Computed values

* WMoTe4 [Cm]: rev-vdW-DF2 a 14.27 Å, lattice constant b 3.557 Å, lattice parameter c 6.161 Å, D_calc 8.483 g/cm^3, ⟨dNN⟩ 2.740 Å, conventional unit cell angle β 98.28 °
* gallium nitride, uniaxially strained by -1% along [11-20]: GFN1-xTB (tight binding) atomic volume 12.9 Å³/atom [measured: unstrained GaN (P63mc): volume = 11.52 Å³/atom (diffraction)]
* Hf2ZrO6 [I4/mmm, no. 139], at p = 4 GPa: GLLB-SC (remark: doubtful) hole effective mass mh* harmonically averaged over directions 0.821 m_0
* SrCaMg4 [P63mc, no. 186], (0001) biaxial strain, ε = -4.5%: DFT (PBEsol) a 6.026 Å, lattice parameter c 10.47 Å, D_calc 2.269 g/cm^3, ⟨dNN⟩ 3.198 Å, shortest Mg–neighbor distance in the first coordination shell 2.990 Å, d_max from Mg to its first coordination shell 3.160 Å
* YLuAl2O6 [P-3m1, no. 164], (10-10) biaxial strain, ε = +1%: r2SCAN meta-GGA atomic volume 11.7 Å³/atom
* MgSn5O6 [Cm]: DFT (PBE) shortest Sn–neighbor distance in the first coordination shell 2.230 Å, d_max from Sn to its first coordination shell 2.281 Å
* corundum-type titanium(III) oxide: GFN1-xTB (tight binding) atomic volume 9.5 Å³/atom [measured: volume = 10.44 Å³/atom (diffraction)]
* LN-type zinc metastannate: DFT (PBE) atomic volume 12.0 Å³/atom
* W3MoO12 [P4, no. 75], (100) in-plane biaxial strain of -3.6%, no out-of-plane cell relaxation: DFT (PBEsol) average in-plane stress (σxx + σyy)/2 (tensile > 0) -10.23 GPa
* rock salt tantalum carbide: optB88-vdW atomic volume 11.3 Å³/atom [measured: volume = 11.04 Å³/atom (diffraction)]
* ZnGeN2 [Pna21], on the lattice of ZnSiN2: rev-vdW-DF2 average electron effective mass 0.22 m_0
* nickel phosphorus trisulfide, ultrathin sheet: DFT (PBEsol) (remark: not the ground state) WF 5.12 eV
* K2PtC2 [P-3m1], +1% biaxial strain in the (0001) plane: PBE0 (remark: doubtful: it includes the strain energy of another functional's geometry) E(ε) − E(0) 0.866 meV/atom
* CdZnSn2Sb4 [Ama2, no. 40]: DFT-LDA electronic density of states near the Fermi level (within about 0.4 eV) 0.205 states/eV per atom
* HfNiSi2 [Pmn21, no. 31]: MACE-MPA-0 (machine-learned potential) atomic volume 14.0 Å³/atom
* Cs2HgTe [Fm-3m]: r2SCAN meta-GGA ν_VRH 0.281, vL (polycrystal) 2.032 km/s, S-wave velocity of the polycrystalline material 1.121 km/s, θD^el 104.1 K
* Ta5C2N3 [R-3m, no. 166], at p = 8 GPa: DFT (PBEsol) electronic density of states near the Fermi level (within about 0.2 eV) 0.370 states/eV per atom
* Mn3PtN [R-3m, no. 166], at p = 16 GPa: DFT (PBEsol) atomic volume 10.1 Å³/atom [measured: Mn3PtN (Pm-3m) at ambient pressure: volume = 12.53 Å³/atom (diffraction)]
* Zn3As2O8 [C2/c]: DFT (PBE) theoretical band gap 2.36 eV
* CoNiAl2 [Cmcm, no. 63], (001) in-plane biaxial strain of +2%, no out-of-plane cell relaxation: MACE-MPA-0 (machine-learned potential) E(ε) − E(0) 11.60 meV/atom, average in-plane stress (σxx + σyy)/2 (tensile > 0) 7.386 GPa
* Cu2CrO4 [C2/c]: MACE-MPA-0 (machine-learned potential) atomic volume 10.4 Å³/atom
* MoTi2C2Si [P-6m2, no. 187]: DFT-LDA atomic volume 11.4 Å³/atom
* Hg2ZnS2Se [P3m1]: DFT (PBE) compression modulus 51 GPa
* Ir2PtPdSi4 [Pm, no. 6], (001) biaxial strain, ε = +0.8%: r2SCAN meta-GGA d_max from Pt to its first coordination shell 2.990 Å, εzz (z normal to the (001) plane) -0.675 %